rhombohedral Cd₂Zn₂S₃Se (R3m) was studied in SevenNet-0+D3(BJ) (machine-learned potential), where its bulk modulus equals 63 GPa. CsCl-type RbBr (Pm-3m) (+0.75% uniaxial strain along [110]) was studied in r²SCAN (remark: without LO-TO splitting), where its highest zone-center phonon equals 82 cm⁻¹. When RbBr (Fm-3m) is measured, the highest zone-centre phonon is 88 cm⁻¹ (film, far-infrared transmission).